Compound	Symmetry	Method	Remark	Result	expt.
TiFeBN	Cmcm	r2SCAN	-	largest atomic magnetic moment 1.71 Bohr magnetons; magnetization 0.55 T; magnitude of the spin polarisation P at the Fermi energy 22 %; min(E_non-FM) − EFM 19 meV per magnetic atom	-
ReO2	Pbcn	r2SCAN	-	largest atomic magnetic moment 0.33 Bohr magnetons; magnetization 0.00 T; min(E_non-FM) − EFM -25 meV per magnetic atom	-
V2Mn	#139	r2SCAN	the magnetic order is undecided	largest atomic magnetic moment 1.15 Bohr magnetons; magnetization 0.00 T; magnitude of the spin polarisation P at the Fermi energy 0.0 %; min(E_non-FM) − EFM -2 meV per magnetic atom	-
Ba2CoRuO6	#186	r²SCAN+U	-	largest atomic magnetic moment 1.47 Bohr magnetons; magnetization 0.00 T; min(E_non-FM) − EFM -22.1 meV per magnetic atom	-
LiInCr4O8	F-43m	r2SCAN	-	largest atomic magnetic moment 2.39 Bohr magnetons; magnetization 0.00 T; min(E_non-FM) − EFM -27 meV per magnetic atom	-
SrLaN2	C2/m	r2SCAN	-	largest atomic magnetic moment 0.08 Bohr magnetons; magnetization 0.00 T; magnitude of the spin polarisation P at the Fermi energy 99 %	-
La2ThFeSb6	C2	r2SCAN	-	largest atomic magnetic moment 2.73 Bohr magnetons; magnetization 0.00 T; magnitude of the spin polarisation P at the Fermi energy 0.0 %; min(E_non-FM) − EFM -108 meV per magnetic atom	-
Rb2ReI2Cl4	I4/m	r²SCAN+rVV10	-	largest atomic magnetic moment 1.82 Bohr magnetons; magnetization 0.00 T; min(E_non-FM) − EFM -17 meV per magnetic atom	-
LiTiVO4	#26	r2SCAN	-	largest atomic magnetic moment 1.44 Bohr magnetons; magnetization 0.33 T; min(E_non-FM) − EFM 3 meV per magnetic atom	-
TlVCl3	#221	r²SCAN+U	-	largest atomic magnetic moment 2.50 Bohr magnetons; magnetization 0.00 T; min(E_non-FM) − EFM -45 meV per magnetic atom	-
Li2Mn3O7	#12	r²SCAN+U	-	largest atomic magnetic moment 2.68 Bohr magnetons; magnetization 0.00 T; min(E_non-FM) − EFM -20 meV per magnetic atom	-
K2LiFeCl6	#14	r²SCAN+U+rVV10	-	largest atomic magnetic moment 3.97 Bohr magnetons; magnetization 0.00 T; min(E_non-FM) − EFM -119 meV per magnetic atom	-
Mn6PtGa	#187	r2SCAN	-	largest atomic magnetic moment 3.89 Bohr magnetons; magnetization 0.77 T; magnitude of the spin polarisation P at the Fermi energy 23 %; min(E_non-FM) − EFM -108 meV per magnetic atom	-
K4CaEuTe4	#23	PBE	-	largest atomic magnetic moment 6.86 Bohr magnetons; magnetization 0.18 T; min(E_non-FM) − EFM 0.0 meV per magnetic atom	-
rhombohedral LaFeO3	-	r²SCAN+U+rVV10	-	largest atomic magnetic moment 3.91 Bohr magnetons; magnetization 0.00 T; min(E_non-FM) − EFM -259 meV per magnetic atom	LaFeO3 (Pnma): ordered moment = 4 μB (for Fe, 290 K, neutron powder diffraction); LaFeO3 (orthoferrite (perovskite), Pnma): saturation magnetisation = 0.00829 T (298 K, weak net moment of canted antiferromagnet)
Ti2CrB6	#191	r2SCAN	-	largest atomic magnetic moment 2.02 Bohr magnetons; magnetization 0.31 T; magnitude of the spin polarisation P at the Fermi energy 55 %; min(E_non-FM) − EFM 4 meV per magnetic atom	-
BeCr2O4	Fd-3m	r²SCAN+U	-	largest atomic magnetic moment 2.38 Bohr magnetons; magnetization 0.00 T; min(E_non-FM) − EFM -128 meV per magnetic atom	BeCr2O4 (olivine, Pnma): ordered moment = 1.6 μB (for Cr, Cr I site, neutron diffraction)
Pr8Mn7O24	P-1	r²SCAN+U	4f moments left out	largest atomic magnetic moment 3.38 Bohr magnetons; magnetization 0.63 T; magnitude of the spin polarisation P at the Fermi energy 100 %; min(E_non-FM) − EFM 35 meV per magnetic atom	-
Suzuki-type Na6FeCl8	-	r²SCAN+rVV10	-	largest atomic magnetic moment 3.56 Bohr magnetons; magnetization 0.00 T; min(E_non-FM) − EFM -1 meV per magnetic atom	-
RbFeBrCl2	Ibam	r2SCAN	-	largest atomic magnetic moment 3.45 Bohr magnetons; magnetization 0.00 T; min(E_non-FM) − EFM -88.7 meV per magnetic atom	-
Ce3Sn	#221	PBE	-	largest atomic magnetic moment 0.83 Bohr magnetons; magnetization 0.30 T; magnitude of the spin polarisation P at the Fermi energy 34 %; min(E_non-FM) − EFM 18 meV per magnetic atom	-
Y2NiCrO6	#14	r2SCAN	the magnetic order is undecided	largest atomic magnetic moment 1.78 Bohr magnetons; magnetization 0.43 T; min(E_non-FM) − EFM 1 meV per magnetic atom	-
Pd3O4	#223	PBE	-	largest atomic magnetic moment 0.08 Bohr magnetons; magnetization 0.07 T; magnitude of the spin polarisation P at the Fermi energy 22 %; min(E_non-FM) − EFM 1 meV per magnetic atom	-
Zr2Pt3Al	#166	r2SCAN	-	largest atomic magnetic moment 0.35 Bohr magnetons; magnetization 0.12 T; magnitude of the spin polarisation P at the Fermi energy 8 %; min(E_non-FM) − EFM 5 meV per magnetic atom	-
Na3Os4O12	R-3m	r2SCAN	-	largest atomic magnetic moment 1.08 Bohr magnetons; magnetization 0.00 T; magnitude of the spin polarisation P at the Fermi energy 0.0 %; min(E_non-FM) − EFM -95 meV per magnetic atom	-
Mn2WO6	#163	PBE	-	largest atomic magnetic moment 3.86 Bohr magnetons; magnetization 0.24 T; min(E_non-FM) − EFM -117 meV per magnetic atom	-
Ra2MnIF5	#71	HSE06	-	largest atomic magnetic moment 4.28 Bohr magnetons; magnetization 0.00 T; min(E_non-FM) − EFM -7 meV per magnetic atom	-
Li3Ni4Ge2	#164	r2SCAN	the magnetic order is undecided	largest atomic magnetic moment 0.16 Bohr magnetons; magnetization 0.05 T; magnitude of the spin polarisation P at the Fermi energy 14 %; min(E_non-FM) − EFM 2 meV per magnetic atom	-
LiV2Se4	#12	r2SCAN	-	largest atomic magnetic moment 1.59 Bohr magnetons; magnetization 0.25 T; magnitude of the spin polarisation P at the Fermi energy 91 %; min(E_non-FM) − EFM 5 meV per magnetic atom	-
Li3CoNiGa3	R3m	r2SCAN	-	largest atomic magnetic moment 0.94 Bohr magnetons; magnetization 0.00 T; magnitude of the spin polarisation P at the Fermi energy 0.0 %; min(E_non-FM) − EFM -4 meV per magnetic atom	-
SrLaFeTcO6	Pc	r2SCAN	-	largest atomic magnetic moment 3.82 Bohr magnetons; magnetization 0.19 T; min(E_non-FM) − EFM -152.8 meV per magnetic atom	-
MnBe	P63/mmc	r2SCAN	-	largest atomic magnetic moment 3.32 Bohr magnetons; magnetization 0.52 T; magnitude of the spin polarisation P at the Fermi energy 19 %; min(E_non-FM) − EFM -51 meV per magnetic atom	-